Computed values

DFT-r2SCAN gives AgRhSe2 (space group R3m) a formation energy of -0.30 eV per atom.

optB86b-vdW predicts that NbO12Y6 (space group R-3) has a calculated band-gap energy of 0.00 eV.

DFT-HSE06 gives C2CrMoTaV (space group P4mm) (+1% strain applied along the [110] axis) a calculated band-gap energy of 0.00 eV.

MVS gives CdN2 (space group P6/mmm) a density of states N(E) averaged over approximately EF ± 0.2 eV of 0.211 states/eV per atom and a Fermi-surface average of vF of 4.198 10⁵ m/s.

r2SCAN+D3(BJ) predicts that PtSSe3Sn (space group P3m1) has a lowest optical phonon frequency at Γ (imaginary shown as negative) of 24.75 1/cm.

When unstrained BaSi2 (P-3m1) is measured, the volume is 25.20 Å³/atom (diffraction). SG4 gives barium disilicide (BaSi2) (space group P4332) (+2% biaxial strain parallel to (111)) a mean atomic volume of 25.2 Å^3/atom.

DFT-r2SCAN predicts that Co3GeAl2 (space group P4/mmm) has a formation energy of -0.35 eV per atom.

SevenNet-l3i5+D3(BJ) (machine-learned potential) predicts that SSnTe (space group I212121) (-3% strain applied along the [100] axis) (remark: doubtful: it relaxed to a cell whose proportions differ from the given one's by over 8%) has a mean atomic volume of 32.6 Å^3/atom.

DFT-r2SCAN predicts that CaGa4La (space group Imm2) has a lowest optical phonon frequency at Γ (imaginary shown as negative) of 52.39 1/cm.

DFT-PBEsol predicts that GdO4Sr (space group Cm) (lattice fixed to that of SrLaO4) (remark: doubtful: the cells may be in different spin or electronic states, so their differences needn't come from the stated change) has a density of states N(E) averaged over approximately EF ± 0.2 eV of 0.492 states/eV per atom.

PET-OMAD-S (machine-learned potential) predicts that Zr4Ta4AgAu3 (space group I4mm) has a formation energy of -0.28 eV per atom.

MACE-MPA-0 (machine-learned potential) gives InPdTiZr (space group P4mm) (remark: without LO-TO splitting) a highest optical phonon frequency at Γ of 198 1/cm.

r2SCAN+rVV10 gives ordered In2Sb0.5P0.5Bi (space group I-4) (+3% biaxial strain parallel to (001)) an E_strained − E_unstrained of 10.39 meV/atom and an avg. in-plane stress (+ = tension) of 1.601 GPa.

DFT-PBEsol gives Rb2LiIrBr6 (space group P-3m1) (+2.4% biaxial strain in the (11-20) plane, other dimensions held) a total (electronic + ionic) dielectric constant of 8.7.

DFT-PBEsol predicts that ordered Cs0.5Na0.5MgSb0.25As0.75 (space group I4mm) (-2.4% biaxial strain parallel to (001)) has a lowest optical phonon frequency at Γ (imaginary shown as negative) of 53.96 1/cm.

PET-OMat-S (machine-learned potential) predicts that kesterite Cu2CdGeSe4 (space group I-4) has a formation energy of -0.33 eV per atom.